Simulation summary

1. molybdenite (MoS2) in P6_3/mmc, temperature: 300: r²SCAN+D4 c-axis κ_lat at 300 K from first-principles Boltzmann transport (r²SCAN) 1.89 W m⁻¹ K⁻¹; vs experiment: thermal conductivity 4.75 W/(m K) (along c, 295 K, time-domain thermoreflectance)
2. H9K2NaNi3 in R-3m: DFT (r2SCAN) total magnetic moment per atom 0.00 μB/atom
3. CuGe4O7 in Pmn2_1: a learned potential, on a structure that the potential relaxed and DFT didn't MLIP-relaxed volume (no DFT relaxation) 10.19 Å³/atom, MLIP formation energy (MLIP-relaxed structure, no DFT relaxation) -1.643 eV atom⁻¹, MLIP energy above competing phases (MLIP-relaxed structure, no DFT relaxation) 118 meV atom⁻¹
4. N2TeZr2 in P-3m1: hybrid DFT (HSE06) computed band gap 0.00 eV